Y₃Sc₂InN₆ in C2/m, #12, uniaxially strained by +2.4% along [010] | DFT-HSE06 | calculated band gap: 1.65 eV
ordered Cu₂HgSi₀.₅Ge₀.₅S₄ in Pm, #6 | HISS | calculated band gap: 2.06 eV
TiRuTe in F4̄3m, #216 | B3LYP | calculated band gap: 2.08 eV
ordered Mg₀.₂₅Zn₀.₇₅S in P4̄3m, #215 | GW (G0W0 from HSE06) | calculated band gap: 4.14 eV [experiment: Mg0.25Zn0.75S (alloy, P63mc): band gap = 3.95 eV (film, 300 K, optical transmission)]
VSeBr in P2₁/m, #11, pressurized to 6 GPa | HSE06+D3 | calculated band gap: 0.97 eV
stannite-type Cu₂HgGeS₄, -2.25% uniaxial deformation along [110], cell otherwise fixed | PBEsol+D3(BJ) (remark: doubtful: the gap is so narrow that the bands may be crossed or inverted) | calculated band gap: 0.11 eV [experiment: unstrained Cu2HgGeS4 (high-temperature orthorhombic, Pmn21): band gap = 1.6 eV]
ordered Ta₁.₅Nb₀.₅MoC₃ in P3m1, #156 | TPSS | calculated band gap: 0.00 eV
AgMg₂AlTe₄ in I4̄2m, #121, pressurized to 1.5 GPa | rev-vdW-DF2 | calculated band gap: 1.77 eV